Simulation summary

alpha-nitrogen (N), at a pressure of 1 GPa; HSE06+D3; calculated band-gap energy 9.31 eV; vs observed: N2 (Pa-3): optical gap = 8.5 eV (film, 6 K, VUV absorption)
In2Au4AsBi [Fmmm], on the lattice of In2Au4SbBi; HISS (remark: doubtful: it relaxed to a cell whose proportions differ from the given one's by over 8%); calculated band-gap energy 0.00 eV
InAl2N3 [P-3m1], +0.8% uniaxial strain along [11-20]; hybrid DFT (HSE06); calculated band-gap energy 3.75 eV
Ag2GeTe2Se [Cmc21]; HSEsol; calculated band-gap energy 0.61 eV
PbTi2O5 [Pmmn]; hybrid DFT (HSE06); calculated band-gap energy 3.76 eV
rocksalt ScP [Fm-3m]; TM; calculated band-gap energy 0.00 eV; vs observed: band gap = 1.1 eV
NiSi [Pmmn], +1.5% shear strain between [010] and [100]; BEEF-vdW; calculated band-gap energy 0.00 eV; vs observed: unstrained NiSi (Pnma): band gap = 0 eV (a metal, no gap)
Au4Te2SeS [Cm]; DFT-PBEsol; calculated band-gap energy 0.00 eV